the study of adsorption in HSE06+D4 (starting from r2SCAN's structures) gives the (100) surface of half-Heusler ZrNiSn (F-43m) (slab: large) an adsorption energy of CO by HSE06+D4 of -1.94 eV.
r²SCAN gives Zr₂₆Ni₂₇Sn₂₇ (F4̄3m) a formation energy of -0.7 eV/atom.
As measured, In2O3 (Ia-3) has a band gap of 2.7 eV (300 K, indirect). r2SCAN+rVV10 predicts that In2O3 (P-3m1) (no spin) has a calculated band gap of 0.0 eV.
a learned potential, on a structure that the potential relaxed and DFT didn't predicts that MgPd₂Ga₂ (P4/mbm) has a volume by a learned potential, on a structure that it relaxed and DFT didn't of 15.64 Å³ per atom, a formation energy by a learned potential, on a structure that it relaxed and DFT didn't of -0.618 eV per atom and an energy above rivals by a learned potential, on a structure that it relaxed and DFT didn't of 54 meV per atom.
r2SCAN+D4 predicts that CuHf₄Ge₄Se₁₂ (R3m) has a net magnetic moment of 0.0 μB/atom.
r²SCAN gives Yb2TaN3 (C2/c) a bulk modulus of 101 GPa.
When ZrTe (P-6m2) is measured, the volume is 23.68 Å³/atom (diffraction). r²SCAN predicts that zirconium monotelluride (ZrTe) (R3̄m) has a volume of 26 Å³/atom.
r²SCAN predicts that Co16Al14SiB (Cmmm) has a volume of 11 Å³/atom.
r2SCAN+rVV10 predicts that Ca₄Sn₃Te₇ (I4/mmm) has a density of 5.23 g/cm³, an energy above competing phases of 12 meV/atom and a cohesive energy of 3.84 eV/atom.
r2SCAN, against HSE06's band edges predicts that a Li dopant on a Be site in CuMg₇Zn₈Be₁₅AlTe₃₂ (P4̄2m) has a defect's acceptor level, above the valence-band top of 0.63 eV, a defect's deepest level, from the nearer band edge of 0.63 eV, a peak energy of the acceptor's emission of 2.06 eV and a defect's classical barrier to capture of 7.04 eV.
r²SCAN predicts that GaZrF7 (P21/c) has a volume of 12 Å³/atom.
HSE06 predicts that InAsO4 (Cmcm) has a calculated least direct gap of 3.67 eV.
r2SCAN+rVV10 gives Mg₁₇OsS₁₈ (P4/mmm) a formation energy of -1.6 eV/atom.
r2SCAN+D4 predicts that Ta₅SeS₂ (Pm) has a net magnetic moment of 0.0 μB/atom.
r²SCAN gives LiHf₇Si₇Te₇ (P2/c) a volume of 23 Å³/atom.
r²SCAN gives Ba₃Ag₂O₅ (Pbca) a density of 6.62 g/cm³, an energy above competing phases of 27 meV/atom and a cohesive energy of 4.45 eV/atom.
r²SCAN predicts that a (112̄0)-oriented surface of Mn₂Ni₃Ga (P6₃/mmc) has a surface energy of 1.9 J/m2.
r2SCANh gives Hf₅Zr₁₅O₃₇S (P1) a calculated band gap of 2.1 eV.
r²SCAN predicts that ZrMo3N6 (Pmn21) has a shear modulus of 180 GPa and a Young's modulus of 445 GPa.
r2SCANh gives Zn15PbGe8Si8As32 (P-4) (no spin) a volume of 22 Å³/atom.
r²SCAN gives Zn20Si20AsN39 (P1) a volume of 10 Å³/atom.
r2SCAN+rVV10 gives Be₄TeSe₃ (I4̄2m) a net magnetic moment of 0.0 μB/atom.
r²SCAN gives Mg4MnTaN6 (C2/m) a largest atomic moment of 2.66 μB, a magnetisation of 0.20 T, a size of the spin polarisation at Fermi level of 66 % and a lead of parallel spins over the best other order of 8 meV per magnetic atom.
HSE06 gives YCuOTe (P4/nmm) a formation energy of -2.0 eV/atom.
r2SCAN+rVV10 gives Mg14SiTe16 (Cmm2) a density of 3.86 g/cm³, an energy above competing phases of 37 meV/atom and a cohesive energy of 3.16 eV/atom.
r²SCAN predicts that a neutral Cd vacancy in CdSiP2 (I-42d) (remark: unsure) has a change of the net moment by a vacancy of 0.00 μB.
r²SCAN gives K3SrCaY3Mn4O16 (P21) a volume of 12 Å³/atom.
rev-vdW-DF2 gives SrH₂S₄ (P2₁) a density of 2.76 g/cm³ and an energy above competing phases of 46 meV/atom.
the study of a defect (r2SCAN+rVV10, against HSE06's band edges, with one trapped carrier's self-interaction removed) predicts that a Na dopant on a Cd site in Cd₄(BH₄)I₇ (P3m1) has a defect's formation energy in mid-gap, under the growth that favours it of 1.31 eV.
r²SCAN gives weberite-type Gd₃NbO₇ (Cmcm) an energy of the cheapest swap of two unlike atoms of 1.34 eV.
r²SCAN predicts that LaEuN₃ (Cmcm) has a volume of 16 Å³/atom.
HSE06 predicts that MgBe₃S₄ (P6₃mc) has a formation energy of -1.2 eV/atom.